Computed values

According to HSEsol, a (11-20) slab of HgZn2S3 [R3m, rhombohedral] (5.8 Å film) has a calculated VBM–CBM gap of 2.91 eV.
According to PBEsol+DMFT, a (001) slab of ZrTiN [C2/m, monoclinic] (4.9 Å film) has a calculated VBM–CBM gap of 0.00 eV.
At the r²SCAN+D3(BJ)-ATM level, a (110) slab of IrPtSi [F-43m, cubic] (9.9 Å film) shows a calculated VBM–CBM gap of 0.00 eV.
According to HSE12s+SOC, a film with its surfaces parallel to the (10-10) planes of Y3PtIn3Sn2 (about 13 Å thick (on the ordered crystal's own axes), with Si for the outermost Sn) has a calculated VBM–CBM gap of 0.00 eV.
According to r²SCAN+rVV10, a (100) slab of TiNi5Cu2 [I4/mmm, tetragonal] (7.2 Å film) has a calculated VBM–CBM gap of 0.00 eV.
At the BEEF-vdW level, the (10-10) surface of HfNiGe [P63mc] (7.0 Å film) shows a calculated VBM–CBM gap of 0.00 eV.
At the DFT-HSE06 level, a (11-20) slab of Hf2CN4 [P-3m1, trigonal] (3.5 Å film) shows a calculated VBM–CBM gap of 2.65 eV.
At the LDA (VWN) level, a two-dimensional structure of Ge2PtSe2Te2 [C2/m, monoclinic] (3 layers) shows a calculated VBM–CBM gap of 0.16 eV.
At the vdW-DF2 level, Hf7ZrC4S2O2 [Pm] shows a calculated VBM–CBM gap of 0.00 eV.
According to DFT-PBEsol, CsKZn2SbP [C2/m] has a calculated VBM–CBM gap of 0.37 eV.
At the DFT-r2SCAN level, a (100) slab of CuIn2AsTe2 [I-4m2, tetragonal] (4.4 Å film) shows a calculated VBM–CBM gap of 0.62 eV.
According to optB88-vdW, La2GaAl5 [Amm2] has a calculated VBM–CBM gap of 0.00 eV.
According to DFT-HSE06, a (11-20) slab of SrAu2Ga [P6_3/mmc, hexagonal] (11.3 Å film) has a calculated VBM–CBM gap of 0.00 eV.
According to LAK, a (10-10) slab of magnesium nitride (Mg3N2) [P6_3/mmc, hexagonal] (12.0 Å film) has a calculated VBM–CBM gap of 0.61 eV. Experimentally, bulk Mg3N2 (Ia-3) has a band gap of 2.8 eV.
According to WC, a (100) slab of LaNiBN [P4/nmm, tetragonal] (7.4 Å film) has a calculated VBM–CBM gap of 0.00 eV. When bulk LaNiBN (P4/nmm) is measured, the band gap is 0 eV (a metal, no gap).
According to TASK, potassium tribromide (KBr3) [R-3m, rhombohedral] has a calculated VBM–CBM gap of 2.85 eV.
At the DFT-r2SCAN level, a (101) slab of Co2PtNi2Al5 [P4/mmm, tetragonal] (5.5 Å film) shows a calculated VBM–CBM gap of 0.00 eV.
According to DFT-PBEsol, a (001) slab of ZrNi4P2 [P4_2/mnm, tetragonal] (5.3 Å film) has a calculated VBM–CBM gap of 0.00 eV.
At the DFT (LDA) level, a (010) slab of ZnAl3 [C2/m, monoclinic] (8.4 Å film) shows a calculated VBM–CBM gap of 0.00 eV.
According to vdW-DF-C09, AuAg2S2 [I4/mmm, tetragonal] has a calculated VBM–CBM gap of 0.00 eV.
At the DFT-HSE06 level, a (110) slab of antifluorite magnesium germanide (6.7 Å film) shows a calculated VBM–CBM gap of 0.19 eV. In the lab, bulk Mg2Ge (antifluorite, Fm-3m) shows a band gap of 0.54 eV (298 K).
According to DFT-HSE06, the (11-20) surface of Nb3WCN3 [P3m1] (7.3 Å film) has a calculated VBM–CBM gap of 0.00 eV.
According to DFT-HSE06, a (101) slab of rutile molybdenum dioxide [P4_2/mnm, tetragonal] (10.4 Å film) has a calculated VBM–CBM gap of 0.00 eV.
According to DFT-HSE06, BaCaPb [Pnma, orthorhombic] has a calculated VBM–CBM gap of 0.61 eV.
At the HISS level, a (11-20) slab of LaIrGe [P6_3/mmc, hexagonal] (4.3 Å film) shows a calculated VBM–CBM gap of 0.00 eV. In the lab, bulk LaIrGe (tI12 (LaPtSi), I41md) shows a band gap of 0 eV (a metal, no gap).
According to HSE06+D3(BJ), ZrH2S2 [C2/m, monoclinic] has a calculated VBM–CBM gap of 1.97 eV.
According to DFT-HSE06, a film with its surfaces parallel to the (001) planes of SrCa4Au2 (about 8 Å thick (on the ordered crystal's own axes), with Mg for the outermost Ca) has a calculated VBM–CBM gap of 0.00 eV.
According to HSE06+D3, a two-dimensional structure of Hf2TiS2Se4 [C2/m, monoclinic] (1 layer) has a calculated VBM–CBM gap of 0.95 eV.
According to vdW-DF-cx, Zr3O [R-3c, rhombohedral] has a calculated VBM–CBM gap of 0.00 eV.
According to DFT (LDA), a (110) slab of RuNi2Cu [P4/mmm, tetragonal] (5.4 Å film) has a calculated VBM–CBM gap of 0.00 eV.
According to HISS, the (100) surface of La2FeAlO6 [I4/m] (10.8 Å film) (remark: not the ground state) has a calculated VBM–CBM gap of 4.33 eV.
At the r²SCANh level, Li2BaAsP [Fmm2, orthorhombic] (remark: doubtful) shows a calculated VBM–CBM gap of 1.02 eV.